compound  system  functional  volume [Å³/atom]  expt.
orthorhombic PdTi martensite  (100) in-plane biaxial strain of +1.2%  r2SCAN  15.6  unstrained PdTi (Pm-3m): volume 16.08 Å³/atom (diffraction)